Measurements on SiC (R3m) find a volume of 10.35 Å³/atom (diffraction). Within PBEsol+D3(BJ), SiC [Cmmm] is found to have an atomic volume of 14.4 Å³ per atom. Within AM05, the Ti-Ir-Rh-Ga compound TiIrRhGa [I-4m2] is found to have an atomic volume of 13.9 Å³ per atom. the Mo-Ru-Co compound MoRu4Co [R3] was studied in PET-OMat-S (machine-learned potential), where its atomic volume equals 13.5 Å³ per atom. Within PBEsol+D3(BJ), aluminum indium telluride (AlInTe2) [P4/mmm] is found to have an atomic volume of 25.8 Å³ per atom.